Computed values

Pb2MgTeO6 (Fm-3m) was studied in DFT-PBE, where its lattice parameter a equals 8.073 angstrom, its mass density equals 8.361 g/cm³ and its average nearest-neighbor distance equals 2.142 angstrom. In the lab, it shows a = 7.99 Å (cubic).
tetragonal SrC2 (I4/mmm) (+3% uniaxial strain along [001]) was studied in DFT-PBE, where its lattice parameter a equals 4.100 angstrom, its c-axis length equals 7.010 angstrom, its mass density equals 3.147 g/cm³, its average nearest-neighbor distance equals 1.801 angstrom, its minimum first-shell distance around C equals 1.264 angstrom and its first-shell C bond distance (max.) equals 1.264 angstrom. When unstrained SrC2 (I4/mmm) is measured, a = 4.11 Å and the density is 3.26 g/cm³ (X-ray density).
Within DFT-PBEsol, NiCo2RuSi8 (Pmmm) is found to have a lattice parameter a of 3.757 angstrom, a unit cell dimension b of 5.533 angstrom, a c-axis length of 7.591 angstrom, a mass density of 5.286 g/cm³, an average nearest-neighbor distance of 2.315 angstrom and a minimum first-shell distance around Ni of 2.334 angstrom.
AlGaNP (P3m1) was studied in DFT (LDA), where its lattice parameter a equals 3.455 angstrom, its c-axis length equals 11.33 angstrom, its mass density equals 4.018 g/cm³, its average nearest-neighbor distance equals 2.046 angstrom, its minimum first-shell distance around Ga equals 1.965 angstrom and its first-shell Ga bond distance (max.) equals 2.316 angstrom.